tolbachite (CuCl$_{2}$), 2D sheet, 3L by PBE+D4 → CBM depth below vacuum 6.06 eV
trigonal Ga$_{2}$TeSe (P$\bar{3}$m1), 2D sheet, 2L by r2SCAN+D4 (remark: doubtful) → CBM depth below vacuum 4.45 eV
monoclinic Pb$_{5}$Se$_{2}$Te$_{3}$(010) surface (C2/m), t$_{film}$ = 6.3 Å by PBEsol → CBM depth below vacuum 3.40 eV
rhombohedral Bi2Se3 (R-3m), sheet, 1 layer by HSE06 → CBM depth below vacuum 4.85 eV
scheelite NbLaO$_{4}$(001) surface, t$_{film}$ = 11.7 Å by PBE → CBM depth below vacuum 3.01 eV
orthorhombic AlIn$_{2}$N$_{3}$(100) surface (Cmc2$_{1}$), t$_{film}$ = 15.4 Å by PBE+D4 → CBM depth below vacuum 4.40 eV
Na3Ag2F5 (Immm), (010) surface, 9.7 Å film by HSE06@PBE → CBM depth below vacuum 3.27 eV
rhombohedral ZnCdTe$_{2}$(11$\bar{2}$0) surface (R3m), t$_{film}$ = 8.9 Å by HSE06@PBE → CBM depth below vacuum 3.33 eV
CdTe(110) surface, t$_{film}$ = 9.4 Å by PBE → CBM depth below vacuum 3.93 eV [experiment: CdTe (F-43m): electron affinity 4.5 eV (300 K)]
rhombohedral AlGaO$_{3}$(11$\bar{2}$0) surface (R$\bar{3}$), t$_{film}$ = 9.9 Å by r2SCAN → CBM depth below vacuum 4.30 eV
orthorhombic AlGa$_{2}$As$_{3}$(100) surface (Imm2), t$_{film}$ = 8.1 Å by HSE06@PBE → CBM depth below vacuum 3.72 eV
GeS, 2D sheet by PBE+D3 → CBM depth below vacuum 3.32 eV
rhombohedral ZnMg$_{3}$S$_{4}$(11$\bar{2}$0) surface (R$\bar{3}$m), t$_{film}$ = 5.5 Å by PBEsol → CBM depth below vacuum 4.24 eV
monoclinic PtHfS$_{2}$Se$_{2}$ (Pm), 2D sheet, 1 layer thick by r2SCAN+D3(BJ) (remark: doubtful) → CBM depth below vacuum 4.87 eV
hexagonal BiNa$_{3}$(0001) surface (P6$_{3}$/mmc), t$_{film}$ = 4.8 Å by WC → CBM depth below vacuum 2.50 eV
rhombohedral GaBiCS (R3m), 2D sheet, 3L by PBE+D4 (remark: doubtful) → CBM depth below vacuum 6.21 eV
rhombohedral Al$_{2}$AsSb(11$\bar{2}$0) surface (R3m), t$_{film}$ = 10.5 Å by PBE → CBM depth below vacuum 4.49 eV
ZrHf$_{3}$SeS$_{7}$, 2D sheet by r2SCAN → CBM depth below vacuum 5.09 eV
InAl2P3 (Imm2), (100) surface, 4.0 Å film by HSE06@PBE → CBM depth below vacuum 3.36 eV
orthorhombic Ga$_{2}$InPAs$_{2}$(100) surface (Imm2), t$_{film}$ = 8.1 Å by PBE+D3(BJ) → CBM depth below vacuum 3.94 eV
Cd₂AsBr (P3m1, trigonal), (112̄0) slab, 6.7 Å film by PBE+D3(BJ) → CBM depth below vacuum 3.95 eV
In2PBr (Pmn21), (100) surface, 6.2 Å film by PBEsol → CBM depth below vacuum 4.36 eV
hexagonal-diamond Ge(0001) surface, slab thickness 6.7 Å, H-passivated by PBE → CBM depth below vacuum 4.15 eV
trigonal CdMgSe$_{2}$(11$\bar{2}$0) surface (P3m1), t$_{film}$ = 8.6 Å by PBE+D3(BJ) → CBM depth below vacuum 4.01 eV
monoclinic HfSSe (P2/m), 2D sheet, 1 layer thick by rev-vdW-DF2 → CBM depth below vacuum 5.33 eV
Ga$_{2}$SeS, neutral Ga vacancy (next to 1 Ga and 3 Se) in a sheet, 36-atom simulation cell by HSE06+D3(BJ) (remark: doubtful) → CBM depth below vacuum 5.65 eV
α-SnSe (Pnma), sheet, 1 layer by LDA → CBM depth below vacuum 3.79 eV [experiment: SnSe (orthorhombic (GeS-type, Pnma)): electron affinity 4.03 eV ((100) face, photoemission plus optical absorption)]
trigonal Pt$_{3}$SnS$_{8}$ (P$\bar{3}$m1), 2D sheet, 2L by LDA → CBM depth below vacuum 4.94 eV
BiSb3Se4Te2 (Pm), sheet, 2 layers by HSE06 → CBM depth below vacuum 4.60 eV
hexagonal BiTeCl (P6$_{3}$mc), 2D sheet, 3L by HSEsol (remark: doubtful) → CBM depth below vacuum 6.62 eV
trigonal AlB$_{2}$P$_{2}$As(11$\bar{2}$0) surface (P3m1), t$_{film}$ = 8.7 Å by r2SCAN+D3(BJ) → CBM depth below vacuum 4.58 eV
PbCO$_{3}$, (010) surface slab, ca. 8 Å thick, outermost oxygen exchanged for sulfur by PBEsol → CBM depth below vacuum 3.42 eV